At the SevenNet-l3i5 (machine-learned potential) level, Pd2Si (palladium silicide) (P4/nmm, No. 129) shows a volume of 14.9 Å³ per atom. Experiment gives Pd2Si (P-62m) a volume of 13.94 Å³/atom (diffraction).

At the HSE06 level, a neutral S vacancy (6-fold site) in Nb6SnS8 (P-3) (30-atom cell) (remark: doubtful) shows a density of states within about 0.4 eV of the Fermi level of 0.180 states/eV per atom.

According to PET-OMAD-S (machine-learned potential), Rb2CaSn (Cmcm) has an elastic Debye temperature of 91.26 K.

According to evGW0@r²SCAN, NaMgSb (P4/nmm) has a calculated widest gap near the Fermi level of 1.763 eV and a calculated gap between filled and empty levels of 1.763 eV.

At the r²SCAN+D3(BJ)-ATM level, the (010) surface of Zn2SrCs2S4 (C2/m, No. 12) (slab thickness = 8.1 Å) shows a calculated band gap of 2.14 eV.

According to WC, the point defect Cd_Ga in GaInBa2O5 (Ima2, No. 46) (on 1 of 4 sublattice sites) (remark: doubtful: the moment doesn't fit the electron count, so bands are partly filled on this k-mesh) has a net spin moment of the cell of 0.778 μB and a largest spin moment on one atom of 0.148 μB.

At the LDA level, Sc4Ir3Ag (R-3m) shows a density of states within about 0.4 eV of the Fermi level of 0.476 states/eV per atom.

According to HSE06, Mn2Na3SbO6 (C2/m, No. 12) has a lattice constant a of 5.493 Å, a lattice constant b of 9.483 Å and a lattice constant c of 5.705 Å. Experiment gives it a = 5.49, b = 9.484, c = 5.711 Å (298 K, powder X-ray diffraction, on the paper's own axes).